DFT-HSE06 predicts that O6Sb2W (Aea2) has a computed Eg of 2.7 eV. When O6Sb2W (P-1) is measured, the band gap is 2.42 eV (nanostructure, UV-vis absorption edge of a suspension). DFT-HSE06 predicts that Br4CdCsRb (Ama2) has a computed Eg of 4.8 eV. GW (G₀W₀@r²SCAN) predicts that LiAlSi2O6·H2O (P1) has a computed Eg of 8.8 eV. DFT-HSE06 predicts that MgNiO3 (Pnma) has a computed Eg of 1.1 eV. DFT-r2SCAN gives MgHg(SO4)2 (C2/m) a computed Eg of 3.3 eV. DFT-HSE06 gives Ag2P2Si (I-42d) a computed Eg of 0.6 eV. DFT-HSE06 gives Ba5GaO11Rh2 (Pnma) a computed Eg of 1.1 eV. r²SCAN+rVV10 gives Bi3S2Se2 (C2/m) a computed Eg of 0.0 eV.